DFT results

At the HISS level, crocoite (PbCrO₄) (r2SCAN-optimized structure) shows a calculated smallest direct band-gap energy Eg,dir of 3.30 eV. In the lab, it shows an optical gap of 2.3 eV (at room temperature, by optical absorption, on a natural crystal).
According to revTPSS, Zr3Al (space group Pm-3m) has a cell volume per atom of 20.6 Å³ per atom. In the lab, it shows a volume of 21.18 Å³/atom (diffraction).
According to r²SCAN, aragonite-type SrCO₃ has a cohesive energy per atom of 6.05 eV/atom.
At the B3LYP level, xenotime YPO₄ (space group I4₁/amd) (r2SCAN-optimized structure) shows a calculated smallest direct band-gap energy Eg,dir of 8.33 eV. As measured, YPO4 (I41/amd) has an optical gap of 8.55 eV (powder, 7 K, exciton peak in VUV luminescence excitation spectrum).
According to HSE06+D3, NiO (space group Fm-3m) (remark: D3 may have made this false; in its own antiferromagnetic order) has a net magnetization of 0.00 μB per atom.
At the LAK level, kamiokite (Fe₂Mo₃O₈) shows an a-axis length of 5.856 Å and a length of lattice vector c of 9.873 Å. Experiment gives it a = 5.781, c = 10.06 Å (kamiokite).
According to LAK, C14 HfMn₂ (space group P6₃/mmc) has an a-axis length of 5.303 Å and a length of lattice vector c of 8.509 Å. Experimentally, it has a = 4.995, c = 8.213 Å (diffraction).
According to r2SCAN+D3, C15 GdAl₂ has a bulk modulus B of 85 GPa. As measured, it has a bulk modulus of 78 GPa.
At the vdW-DF3-opt2 level, body-centered cubic Ta shows a cell volume per atom of 17.9 Å³ per atom. Measurements on it find a volume of 18.06 Å³/atom (diffraction).
At the r2SCAN+D3 level, BaMn2Sb2 (space group I4/mmm) (remark: D3 may have made this false) shows a heat of formation of -0.79 eV/atom.
According to HSE, hemimorphite (Zn₄Si₂O₇(OH)₂·H₂O) has a bulk modulus B of 84 GPa. Experimentally, Zn4Si2O7(OH)2·H2O (Imm2) has a bulk modulus of 70 GPa (hemimorphite, isothermal, pressure derivative fixed at 4, X-ray diffraction).
At the GGA-PBE level, mcconnellite (CuCrO₂) shows a heat of formation of -1.42 eV/atom. In the lab, CuCrO2 (R-3m) shows a formation enthalpy of -670.8 kJ/mol (delafossite 3R, powder, 298 K, third-law analysis of literature emf data with measured heat capacity).
According to r2SCAN+rVV10, LaAuSb2 (space group P4/nmm) has a cohesive energy per atom of 4.28 eV/atom.
According to vdW-DF-cx, Sc5Sn3 (space group P63/mcm) has a net magnetization of 0.00 μB per atom.
According to HSEsol, KIn(TeO₃)₂ (space group Pnma) has a calculated smallest direct band-gap energy Eg,dir of 4.01 eV.
According to HSE06+D3, FeGe(OH)₆ (space group P1) (remark: D3 may have made this false) has a heat of formation of -1.34 eV/atom.
According to AM05, rock-salt RbF (space group Fm-3m) has a long-wavelength transverse optical (TO) phonon frequency of 131 cm-1. Measurements on RbF (Fm-3m) find a zone-centre TO phonon of 160 cm⁻¹ (far-infrared spectroscopy).
At the vdW-DF3-opt2 level, Dy₄GaSbS₉ (space group Aea2) shows a heat of formation of -1.67 eV/atom.
According to r²SCAN, Cu3N (space group Pm-3m) has a cell volume per atom of 13.6 Å³ per atom. Measurements on it find a volume of 13.87 Å³/atom (diffraction).
According to OFR2, A15 Nb₃Au has an a-axis length of 5.197 Å. When it is measured, a = 5.2 Å (A15).
According to AM05, Pd₂TiIn (space group Fm-3m) has an a-axis length of 6.355 Å. Experimentally, it has a = 6.365 Å.
At the GGA-PBE level, monoclinic KClO3 (space group P21/m) shows an a-axis length of 4.745 Å, a b-axis lattice constant of 5.739 Å, a length of lattice vector c of 7.416 Å and a unit-cell angle β of 110.41 °. Measurements on KClO3 (P21/m) find a = 4.657, b = 5.591, c = 7.099 Å (single crystal, single-crystal X-ray diffraction, on the paper's own axes).
At the r2SCAN+D3, Reuss's bound, as under hydrostatic pressure level, alpha-SnSe shows a bulk modulus B of 25 GPa. When SnSe (Pnma) is measured, the bulk modulus is 31.1 GPa (alpha-SnSe, GeS type, orthorhombic Pnma, synchrotron powder XRD in DAC).
At the SCAN level, TaCl₃ (space group C2/m) shows a cell volume per atom of 23.6 Å³ per atom. In experiments on TaCl3 (Fd-3m), the volume is 41.17 Å³/atom (diffraction).
According to r2SCAN+U, brownmillerite-type Sr₂Co₂O₅ (space group Ima2) has a spin magnetic moment of Co of 2.77 μB and a spin magnetic moment of O of 0.24 μB. Measurements on Sr2Co2O5 (Ima2) find an ordered moment of 3.12 μB (for Co, give or take 0.13, the larger of two, on the octahedral site, at 10 K, by neutron diffraction, on a powder).
According to HSE06+D3, Sr₂YTaO₆ (space group P2₁/c) has an electronic dielectric constant of 3.85.
At the SCAN level, CuAl2O4 (space group Fd-3m) shows a heat of formation of -2.57 eV/atom. When CuAl2O4 (Fd-3m) is measured, the formation enthalpy is -1823 kJ/mol (298 K).
According to B3LYP, Ca₁₂Al₁₄O₃₃ (space group I-4) (remark: without LO-TO splitting) has an ω_max(Γ) of 919 cm-1.
At the HSE level, Li2Mo2O5(SeO3)2 (space group Pmn21) shows a calculated Eg of 3.77 eV.
According to PBEsol-1/2, chalcopyrite CdGeAs₂ (after r2SCAN+rVV10 structural relaxation) has a calculated smallest direct band-gap energy Eg,dir of 0.53 eV. Experiment gives CdGeAs2 (I-42d) a band gap of 0.55 eV (chalcopyrite).
According to AM05, CdGeP₂ chalcopyrite has a heat of formation of -0.10 eV/atom. Measurements on it find a formation enthalpy of -97.2 kJ/mol.
According to HSE, molybdite (MoO₃) (remark: it relaxed far from the starting structure) has a calculated Eg of 3.49 eV. When MoO3 (Pnma) is measured, the band gap is 2.9 eV.